With revTPSS, we obtain for the neutral rhodium vacancy in rhombohedral Mg4RhPd2Ag in R-3m (calculated in a cell of 32 atoms) a density of electronic states g(E) within roughly 0.4 eV on either side of the Fermi level of 0.400 states/eV per atom.

With MACE-MPA-0 (machine-learned potential), we obtain for VHfNbC3 in P3m1 a volume of 11.0 A^3/atom.

Calculations on a (110)-oriented surface of orthorhombic Mg2GeSiN4 in Pmn21 (slab thickness = 8.4 Å) with r²SCAN+D3(BJ)-ATM yield an electron affinity (EA) of 2.44 eV.

With WC, we obtain for a (100)-oriented surface of tetragonal LaOsGe3 in I4mm (slab thickness = 4.4 Å) (remark: doubtful: it includes the strain energy of another functional's geometry) a surface energy per unit area of 1.32 J/m^2.

Calculations on a niobium-on-zirconium substitution in tetragonal ZrIr2 in I41/amd (substitution level 1/8) with r²SCAN+SOC yield a density of electronic states g(E) within roughly 0.4 eV on either side of the Fermi level of 0.563 states/eV per atom.

With r2SCAN meta-GGA, we obtain for the (11-20) surface of Sr6Pt2Au in P-31m (3.7 Å film) a workfunction of 2.61 eV.

Calculations on the (110) surface of FeRh2In in Fm-3m (8.7 Å film) with r²SCAN+rVV10 (remark: doubtful: it includes the strain energy of another functional's geometry) yield a surface energy per unit area of 1.94 J/m^2.

Calculations on a (11-20)-oriented surface of trigonal Ir2RhCo3 in P3m1 (slab thickness = 7.9 Å) with HSE06 hybrid DFT (remark: doubtful: it includes the strain energy of another functional's geometry) yield a surface energy per unit area of 2.47 J/m^2.

With HSE06 hybrid DFT, we obtain for a germanium-on-silicon substitution (site 2 of 2) in tetragonal PdSi3P4 in I-42m (substitution level 1/12) a calculated largest Eg near the Fermi energy of 0.993 eV and a calculated occupied-unoccupied gap of 0.993 eV.

With r2SCAN meta-GGA, we obtain for a neutral cobalt antisite on the titanium site in cubic Ti4Co7Si6 in Im-3m (calculated in a cell of 34 atoms) (remark: doubtful: the average over energy may be far from the value at the Fermi level itself, and can even change the other way) a density of electronic states g(E) within roughly 0.4 eV on either side of the Fermi level of 0.350 states/eV per atom and a degree of spin polarisation around EF of 7.28 %.

Calculations on monoclinic Sc2In2GaN5 in C2/m with HSE12+SOC yield a calculated direct gap Eg,dir of 3.082 eV.

With GAM, we obtain for tetragonal ScGeTaO6 in P42nm an electron effective mass m* of 1.18 m0.

With r2SCAN meta-GGA, we obtain for the neutral uranium vacancy in hexagonal UPd2Al3 in P6/mmm (calculated in a cell of 36 atoms) (remark: not the ground state) a density of electronic states g(E) within roughly 0.4 eV on either side of the Fermi level of 0.627 states/eV per atom, a degree of spin polarisation around EF of 28.73 %, a total spin moment ms of the cell of 13.44 Bohr magnetons and a highest spin moment of any atom of 2.511 Bohr magnetons.

With DD-r²SCANH, we obtain for NaLi3S4 in C222 a calculated band gap of 3.51 eV.

With DFT (PBEsol), we obtain for Ag3Cu in P4/nmm a min. optical phonon freq. at Γ (imag. as negative) of 48.41 1/cm.

Calculations on Mn substituting for Mg in Mg3Pd2AuGa3 in P-62m (1 in 9) with HSE03 yield a density of electronic states g(E) within roughly 0.4 eV on either side of the Fermi level of 0.270 states/eV per atom, a degree of spin polarisation around EF of -0.18 %, a total spin moment ms of the cell of 4.504 Bohr magnetons and a highest spin moment of any atom of 4.465 Bohr magnetons.

Calculations on a rhenium-on-molybdenum substitution in orthorhombic WMoRh2Co4 in Amm2 (substitution level 1/4) with r2SCAN meta-GGA yield a density of electronic states g(E) within roughly 0.4 eV on either side of the Fermi level of 0.633 states/eV per atom, a degree of spin polarisation around EF of -1.91 %, a total spin moment ms of the cell of 15.4 Bohr magnetons and a highest spin moment of any atom of 1.293 Bohr magnetons.

With DFT-LDA, we obtain for tetragonal MgRhZn in I4mm a density of electronic states g(E) within roughly 0.4 eV on either side of the Fermi level of 0.301 states/eV per atom.

With MS0, we obtain for a (10-10)-oriented surface of trigonal NiCuAl4 in P-3m1 (slab thickness = 4.9 Å) a density of electronic states g(E) within roughly 0.2 eV on either side of the Fermi level of 0.450 states/eV per atom.

With HISS, we obtain for a nitrogen-on-oxygen substitution in monoclinic Pb2OClI in C2/m (substitution level 1/6) (remark: doubtful) a calculated largest Eg near the Fermi energy of 1.912 eV.

With optB88-vdW, we obtain for a scandium-on-yttrium substitution in zircon-type yttrium orthovanadate (substitution level 1/6) a calculated largest Eg near the Fermi energy of 2.911 eV and a calculated occupied-unoccupied gap of 2.911 eV. Measurements on undoped YVO4 (zircon, I41/amd) find a band gap of 3.8 eV (single crystal, optical absorption and reflectance).

Calculations on a neutral strontium antisite on the calcium site in orthorhombic SrCaMgPAs in Cmc21 (calculated in a cell of 60 atoms) with HSE06 hybrid DFT yield a calculated largest Eg near the Fermi energy of 1.859 eV and a calculated occupied-unoccupied gap of 1.859 eV.

With r2SCAN meta-GGA, we obtain for orthorhombic Pb3ZnSTe3 in Amm2 a volume of 32.3 A^3/atom.

Calculations on a (11-20)-oriented surface of rhombohedral CsLaTe2 in R3m (slab thickness = 11.7 Å) with DFT (PBEsol) yield a surface energy per unit area of 0.44 J/m^2.

Calculations on a sheet of monoclinic Sn3S4Se2 in C2/m (1 monolayer) with r²SCAN+D3(BJ) yield a cleavage energy of 0.28 J/m^2.

With WC, we obtain for a (010)-oriented surface of monoclinic Ga2PAs in P21/m (slab thickness = 17.6 Å) an IP of 4.83 eV.

Calculations on a (110)-oriented surface of tetragonal Hf2RuZn in P4/mmm (slab thickness = 13.6 Å) with DFT-LDA yield a density of electronic states g(E) within roughly 0.2 eV on either side of the Fermi level of 0.530 states/eV per atom.

With DFT (PBEsol), we obtain for the (001) surface of CaRuO3 in Pnma (10.6 Å film) (remark: doubtful) a workfunction of 4.43 eV.

With BLYP, we obtain for the (110) surface of MgNi2Al in Fm-3m (10.3 Å film) a calculated band gap of 0.00 eV.

With r²SCAN+SOC, we obtain for a (11-20)-oriented surface of rhombohedral Ag6Cu in R-3 (slab thickness = 11.2 Å) (remark: doubtful: it includes the strain energy of another functional's geometry) a surface energy per unit area of 1.13 J/m^2.

With r²SCAN+rVV10, we obtain for the (10-11) surface of Ti in P6/mmm (6.8 Å film) a calculated band gap of 0.00 eV. Experimentally, bulk Ti (hexagonal) has a band gap of 0 eV (a metal, no gap).

With r2SCAN meta-GGA, we obtain for the neutral selenium vacancy (next to 3 Cd and 1 Mg) in tetragonal MgCd6ZnSe8 in I-4m2 (32-atom supercell, referenced to the pure elements) a formation energy E_f of 3.19 eV.